Pd5Te in C2/m / PBEsol / elastic Debye temperature 252.5 K
niobium molybdenum chromium nitride (NbMo₂CrN₄) in P3m1, tantalum substituting for niobium, 1 out of 4 / LDA / density of states within about 0.4 eV of the Fermi level 0.524 states/eV per atom
Ba-Sr-Zn-Sn compound BaSrZn₂Sn₂ in P3̄m1, (112̄0) slab, thickness t = 4.6 Å / HSE06 / calculated band gap 0.8 eV
V-Mo compound V₄Mo₅ in I4/mmm, (110) slab, thickness t = 12.9 Å / r2SCAN+SOC / density of states within about 0.2 eV of the Fermi level 0.743 states/eV per atom
Au-Al compound AuAl in P4/nmm, (100) slab, thickness t = 10.6 Å / vdW-DF-cx / density of states within about 0.2 eV of the Fermi level 0.320 states/eV per atom
CdZn₃Se₂Te₂ in R3m, neutral tellurium-on-cadmium antisite defect, 32-atom simulation cell, with respect to the elemental phases / PBEsol / formation energy 2.6 eV
Co3TlInO8 in Cm / PET-OMat-S (machine-learned potential) / transverse speed of sound in a polycrystal 2.824 km/s / elastic Debye temperature 423.0 K
Sc-Ru-Ni compound Sc₃Ru₂Ni in P4/mmm, zinc substituting for nickel, 1 out of 4 / HISS / density of states within about 0.4 eV of the Fermi level 0.359 states/eV per atom
NaTaN2 in I-42d / HSE06 / mean electron effective mass 0.71 electron masses
MnBi2Te4 in P-1, neutral Bi-on-Te antisite (site 3 of 4), 28-atom cell / HSE06 (remark: not the ground state) / calculated widest gap near the Fermi level 0.420 eV / calculated gap between filled and empty levels 0.000 eV / net spin moment of the cell 19 μB / largest spin moment on one atom 4.487 μB [lab value: undoped MnBi2Te4 (R-3m): band gap 0.17 eV (single crystal, 30 K, infrared interband onset)]
Ag₅PS₄Cl₂ in Cm, neutral silver vacancy (3-fold site), 36-atom simulation cell, with respect to the elemental phases / r2SCAN / formation energy 1.0 eV
titanium tin selenide (TiSnSe₄) in P1̄, indium substituting for tin, 1 out of 4 / HSE06+D3(BJ) / density of states within about 0.4 eV of the Fermi level 0.274 states/eV per atom
V-Co-Pt-Pd compound VCoPtPd in I4̄m2, rhodium substituting for cobalt, 1 out of 8 / PBEsol (remark: doubtful) / substitution energy -0.3 eV
Hf-Ag-Pd-Cu compound Hf₂AgPdCu₂ in I4/mmm / MACE-MPA-0 (machine-learned potential) / formation energy -0.3 eV per atom
YZr5In6 in Immm, (001) surface, 6.7 Å film / HSE06 (remark: doubtful: it includes the strain energy of another functional's geometry) / surface energy 1.5 J/m²
magnesium manganese chloride (Mg₂MnCl₆) in C2/m / HSE06 / net magnetic moment 0.6 μB per atom
La-Zr-Co compound LaZrCo₁₀ in Pmmm, neutral cobalt vacancy (site 1 of 5), 24-atom simulation cell, with respect to the elemental phases / MACE-MPA-0 (machine-learned potential) / formation energy 1.6 eV
HMnCl₃, indium substituting for manganese in a sheet, 1 out of 6 / LDA (remark: not the ground state; doubtful: it includes the strain energy of another functional's geometry) / substitution energy 0.8 eV
titanium germanide (Ti₃Ge₂) in P4/mbm, (100) slab, thickness t = 6.7 Å / MS0 / density of states within about 0.2 eV of the Fermi level 1.200 states/eV per atom
Sc₂AsSe in P6₃/mmc, tungsten substituting for scandium, 1 out of 16 / r2SCAN / density of states within about 0.4 eV of the Fermi level 0.386 states/eV per atom
La-Rh-Cu-Ga compound La₂Rh₃CuGa₄ in P4̄m2 / r2SCAN+SOC / density of states within about 0.4 eV of the Fermi level 0.681 states/eV per atom
Y₆Ge₃Se₂Te in C2/m, neutral yttrium vacancy (next to 3 Ge, 2 Se and 1 Te), 36-atom simulation cell, with respect to the elemental phases / PET-OMAD-S (machine-learned potential) / formation energy 4.7 eV
Pt-Ni-Al compound PtNiAl₂ in Fm3̄m, (110) slab, thickness t = 4.2 Å / r2SCAN / work function 4.9 eV
CaAgAsO₄ (100) surface in I4̄, thickness t = 13.9 Å / rMS-RPBEl / ionization potential 5.4 eV
Ga₂AlInP₃As in Cm / PET-OMat-S+D3(BJ) (machine-learned potential) / transverse speed of sound in a polycrystal 3.049 km/s / elastic Debye temperature 360.3 K
tin selenide (SnSe) in P2₁/m, two-dimensional (2D) nanosheet, thickness 1 layer / PBEsol (remark: doubtful: the cells may differ in a second way, such as a distortion that only some of them made, so their differences needn't come from the stated change) / calculated band gap 0.9 eV [lab value: SnSe (alpha phase monolayer, staggered black-phosphorus type, Pnma): band gap 2.12 eV (monolayer, film, 4.2 K, scanning tunneling spectroscopy)]
Zr-Pd-Pt-In compound Zr₂PdPtIn₄ in P4/mmm / r2SCAN+SOC (remark: doubtful: it includes the strain energy of another functional's geometry) / energy of mixing from ZrPdIn2 and ZrPtIn2 in the P4/mmm structure -7.812 meV/atom
Sr-La-Au-In compound SrLaAuIn in F4̄3m, lutetium substituting for lanthanum, 1 out of 8 / WC / density of states within about 0.4 eV of the Fermi level 0.668 states/eV per atom
Au-In-Bi compound Au₄In₇Bi in P4̄3m, neutral indium vacancy (site 3 of 3), 24-atom simulation cell, with respect to the elemental phases / r2SCAN / formation energy 1.1 eV
Rb2HgO2 in I4/mmm, (110) surface, 5.8 Å film / LDA / calculated band gap 2.1 eV
RaHN in I4mm, neutral N vacancy, 24-atom cell, from the pure elements / HSE06 (remark: doubtful: it includes the strain energy of another functional's geometry) / formation energy 1.7 eV
niobium molybdenum silicide (Nb₂Mo₃Si₁₀) in Fmmm / HSE06 (remark: doubtful: it includes the strain energy of another functional's geometry) / formation energy -0.5 eV per atom